{"formula": "ZnCdMgO3", "sg": "P3m1", "xc": "DFT (PBE)", "calculated largest gap near EF [eV]": 0.576, "calculated HOMO-LUMO gap [eV]": 0.576}
{"formula": "ZrS2", "case": "neutral S-on-Zr antisite in a sheet, 36-atom cell", "xc": "DFT (PBE)", "calculated largest gap near EF [eV]": 1.291, "calculated HOMO-LUMO gap [eV]": 1.291}
{"formula": "MoWS4", "sg": "P-6m2", "lab value": "MoWS4 (alloy, P63/mmc): band gap = 1.4 eV (photoluminescence at ambient conditions)", "xc": "PBE0@PBE", "calculated largest gap near EF [eV]": 2.021, "calculated HOMO-LUMO gap [eV]": 2.021}
{"formula": "BaSeS", "sg": "Cc", "case": "As substituting for S, 1 in 8", "xc": "optB88-vdW", "remark": "doubtful", "calculated largest gap near EF [eV]": 0.326}